r2SCAN+SOC run on tetragonal CuMoRu2 (space group P4/mmm) finished: atomic volume = 13.7 Å³ per atom
MACE-MPA-0+D3(BJ) (machine-learned potential) run on triclinic Br4H2IIn (space group P1) finished: atomic volume = 30.5 Å³ per atom
r²SCAN run on tetragonal ordered CsCaP0.5As0.5 (space group P4mm) finished: atomic volume = 36.0 Å³ per atom
AM05 run on orthorhombic ordered K0.5Rb0.5AgO2 (space group Amm2), under 2.5 GPa finished: atomic volume = 18.5 Å³ per atom
r²SCAN run on monoclinic ordered AuAlS1.5Se0.5 (space group C2) finished: atomic volume = 21.9 Å³ per atom
HSE run on Si6Sn2CGe3 (space group Fmm2) finished: atomic volume = 21.6 Å³ per atom
r²SCAN run on rhombohedral ordered Sn0.6Si0.3Ge0.1 (space group R3m), uniaxially strained by +1% along [11-20] finished: atomic volume = 29.2 Å³ per atom
AM05 run on GeTiN2O (space group I4mm) finished: atomic volume = 13.9 Å³ per atom
GGA-PBEsol run on tetragonal Al2Pd (space group I4/mmm) finished: atomic volume = 14.9 Å³ per atom
GGA-PBEsol run on Ba2SrSO6 (space group Fm-3m) finished: atomic volume = 13.4 Å³ per atom
HSE run on orthorhombic AlCo2Ti2 (space group Immm) finished: atomic volume = 13.4 Å³ per atom
PET-MAD-S 1.6 (machine-learned potential) run on kesterite Cu2Se4SnZn (space group I-4), (001) plane strained biaxially by -2% finished: atomic volume = 22.8 Å³ per atom; vs experiment: unstrained Cu2Se4SnZn (I-42m): volume 22.93 Å³/atom (diffraction)